| Formula | Symmetry | System | Functional | Remark | Result | measured |
|---|---|---|---|---|---|---|
| YCaB2Se6 | R-3, no. 148 | - | r²SCAN | - | volume 26.3 Å³/atom | - |
| Fe2Y4Cd3 | P2/m, no. 10 | same cell size and shape as Mg3Y4Fe2 | GGA-PBEsol | - | bulk modulus 48 GPa | - |
| CoNiGeSi3 | R3m | - | r²SCAN | - | elastic constant C33 272.9 GPa; elastic constant C44 64.27 GPa; Poisson's ratio (Hill average) 0.305; longitudinal speed of sound in a polycrystal 6.678 km/s; transverse speed of sound in a polycrystal 3.540 km/s; elastic Debye temperature 498.9 K | - |
| Pt4Rh2NiAl7 | C2/m | - | r²SCAN | - | density 10.62 g/cm³; mean distance to the nearest neighbour 2.548 Å; lattice constant a 13.65 Å; lattice constant b 4.116 Å; lattice constant c 8.869 Å; β of the conventional cell 129.3 ° | - |
| α-carbon monoxide | P2_13, no. 198 | - | HSE06+D3 | - | calculated smallest direct gap 8.047 eV | - |
| C10H6O6 | C2/c, no. 15 | at 0.5 gigapascals | GW (G₀W₀@HSE06) | - | calculated band gap 5.00 eV | - |
| TaO (tantalum monoxide) | I-4m2, no. 119 | - | r²SCAN | - | formation energy -1.51 eV/atom | - |
| PdPtNi6 | Fm-3m, no. 225 | - | PET-OMat-S (machine-learned potential) | without LO-TO splitting | highest zone-center phonon 281 cm-1 | - |
| Cu2PbBaSe2F2 | P4mm, no. 99 | - | r²SCAN | doubtful | hole mass (harmonic mean over directions) 1.222 m_e | - |
| VS2H | R3m, no. 160 | ε_[1-100] = +1%, uniaxial | HSE06+D3 | - | volume 13.1 Å³/atom | - |
| Ge2Bi2Te5 | P1, no. 1 | ordering with P1 symmetry, 56% of pairs unlike | HSE | - | formation energy -0.11 eV/atom | Ge2Bi2Te5 (P-3m1): formation enthalpy = -210 kJ/mol (powder, 298 K, EMF of concentration cells) |
| Ga | R-3m | -2.25% biaxial strain in the (0001) plane | HSE | - | density of states within about 0.4 eV of the Fermi level 0.138 states/eV per atom | - |